| formula | space group | measured | method | remark | formation energy [eV/atom] |
|---|---|---|---|---|---|
| MgCd3Hg3S7 | Cm | - | PBEsol | - | -0.56 |
| Ga3BN4 | P-43m | - | MACE-MPA-0+D3(BJ) (machine-learned potential) | - | -0.64 |
| monoclinic Al1 As4 Ga5 N2 | Cm | - | PBEsol | - | -0.23 |
| hexagonal C2 Ge1 Nb4 Si1 | P-6m2 | - | PBEsol | - | -0.64 |
| Mg3SnSTe3 | Cm | - | PET-MAD-S 1.6 (machine-learned potential) | - | -0.89 |
| CsH2N | P21/m | CsH2N (P4/nmm): formation enthalpy = -0.3068 eV/atom (single crystal, 298 K) | LDA | doubtful: it includes the strain energy of another functional's geometry | -0.66 |
| tetragonal C5 Hf4 Zr1 | I4/m | - | HSE06 | doubtful: it includes the strain energy of another functional's geometry | -1.05 |
| tetragonal Pt1 Zn3 | I4/mmm | - | r²SCAN+SOC | doubtful: it includes the strain energy of another functional's geometry | -0.42 |
| monoclinic Pb2 S1 Se7 Sn6 | Cm | - | SOGGA | doubtful: it includes the strain energy of another functional's geometry | -0.45 |
| rhombohedral Ga4 Hg1 P4 Se1 | R3m | - | PET-OMat-S (machine-learned potential) | - | -0.35 |
| monoclinic Cd1 Cu2 Ge1 S1 Te3 | Cm | - | r²SCAN+D3(BJ) | - | -0.27 |
| Zr2Hf4SeS | Amm2 | - | r²SCAN | - | -0.77 |
| rhombohedral Pb1 Sn1 Te2 | R-3m | - | HSE06 | doubtful: it includes the strain energy of another functional's geometry | -0.37 |
| NiZnAs | P4/nmm | - | SevenNet-l3i5 (machine-learned potential) | - | -0.22 |
| triclinic As1 Cd3 I1 Mg1 Se2 | P1 | - | PET-OMat-S (machine-learned potential) | - | -0.61 |
| monoclinic S1 Se1 Zr2 | Pc | - | PBEsol | - | -1.62 |
| orthorhombic As1 K1 Li2 | Pmmn | - | AM05 | - | -0.54 |
| eta-AuSn4 | Ccce | AuSn4 (Aea2): formation enthalpy = -39.5 kJ/mol (solution calorimetry) | SCAN | doubtful: it includes the strain energy of another functional's geometry | -0.05 |
| hexagonal Bi1 Cu3 Sn2 | P6_3/mmc | - | r²SCAN+SOC | doubtful: it includes the strain energy of another functional's geometry | 0.09 |
| orthorhombic Cu2 Ga1 Pt5 | Pbam | - | PBEsol | - | -0.29 |
| monoclinic Ag1 Ni3 Sb1 Sn2 | Cm | - | PBEsol | - | -0.15 |
| monoclinic Ga3 In5 Se4 Te4 | Cm | - | mBEEF | doubtful: it includes the strain energy of another functional's geometry | -0.41 |
| monoclinic Hg1 S1 Se2 Zn2 | Cm | - | r²SCAN+D4+SOC | doubtful: it includes the strain energy of another functional's geometry | -0.68 |
| triclinic Al2 Ba2 Ga2 S3 Se5 | P1 | - | PBEsol | - | -1.25 |